First-principles data

r2SCAN predicts that cubic Ni2GaO4 in Fd-3m has a largest atomic magnetic moment of 1.33 Bohr magnetons, a saturation magnetic polarisation J_s of 0.51 T, an absolute value of the spin polarization at E_F of 100 % and a lowest energy among non-FM spin configurations, referenced to FM of 18 meV per magnetic atom.
r2SCAN gives rhombohedral NaZr2S4 in R-3m an enthalpy of formation of -1.78 eV atom⁻¹.
r2SCAN+rVV10 predicts that orthorhombic Ba3Sr4O7(011) in Immm has a surface formation energy of 0.76 J/m^2.
r2SCAN, with faces that a learned potential relaxed and DFT didn't gives orthorhombic EuAl2Se4 in Cccm a nanoparticle formation energy ΔE_f at a size of 5 nm, using slab models relaxed only with a machine-learned interatomic potential of -1.346 eV atom⁻¹.
r2SCAN predicts that the (001) surface of RbCaSb in P4/nmm has a surface formation energy of 0.16 J/m^2.
LDA gives B19 MoIr in Pmma a modulus of rigidity of 200 GPa and an E of 506 GPa.
r2SCAN+rVV10 predicts that a neutral Te vacancy in RhSbTe in P213 has a change in net spin moment caused by a single vacancy of 0.00 Bohr magnetons.
r2SCAN predicts that tetragonal Mg3CuAu4 in P4/mmm has a net magnetization of 0.00 μ_B/atom.
HSE06 gives monoclinic C4S2F12 in P2_1/c a calculated band gap of 5.76 eV.
RPA, on RPBE's structures predicts that orthorhombic La3Rh4P4(001) in Immm has a RPA adsorption energy of CO of -1.29 eV.
r2SCAN predicts that tetragonal Pt4Cu3Ge in P4/mmm has an enthalpy of formation of -0.15 eV atom⁻¹.
r2SCAN gives a neutral Cu vacancy in CuCd2GaSe4 in I-42m a change in net spin moment caused by a single vacancy of 0.00 Bohr magnetons.
r2SCAN+rVV10 predicts that Pd(111) has a work function Φ of 5.31 eV. Experimentally, it has a work function of 5.67 eV ((111) face, from a review of measurements).
r2SCAN predicts that orthorhombic Mn2Co3Ga(100) in Cmmm has a work function Φ of 4.46 eV.
r2SCAN gives orthorhombic Mn3Ni in Pmm2 a calculated band gap of 0.00 eV.
HSE06 predicts that tetragonal Na5GdMo4O16 in I4_1/a has a calculated band gap of 5.41 eV.
HSE06 predicts that monoclinic CuCd2InS4 in Cm has an enthalpy of formation of -0.67 eV atom⁻¹.
r2SCAN+rVV10 predicts that Nb2Fe3Co in P63/mmc has an enthalpy of formation of -0.05 eV atom⁻¹.
r2SCAN+D4 gives TaWSe4 in P-6m2 a bulk modulus of 45 GPa.
r2SCANh gives triclinic ordered AgGa0.0625Al0.9375Se0.5S1.5 in P1 a calculated band gap including spin-orbit coupling of 2.88 eV, a calculated density of 4.25 g/cm^3 and a formation energy with respect to competing phases of 7 meV per atom.
r2SCAN predicts that the (11-22) surface of Mn3Fe2Si3 in P63/mcm has a surface formation energy of 1.88 J/m^2.
RPBE gives the (210) surface of CaZn11 in I41/amd (remark: relaxed again to a volume 9% larger than its try's) a RPBE-calculated hydrogen adsorption energy ΔE_H* of 0.03 eV, an OH adsorption energy (RPBE) of -0.75 eV and a DFT-RPBE adsorption energy of atomic hydrogen minus that of OH of 0.78 eV.
the study of doping limits (r2SCAN+rVV10, against HSE06's band edges) gives rhombohedral ordered Bi2Te2.5S0.5 in R-3m an E_C − E_F at the n-type doping limit of -0.26 eV.
r2SCAN with the RPA's correction predicts that a neutral nitrogen vacancy in orthorhombic MgTi4N5 in Immm has a N vacancy formation energy with RPA correction of 2.83 eV.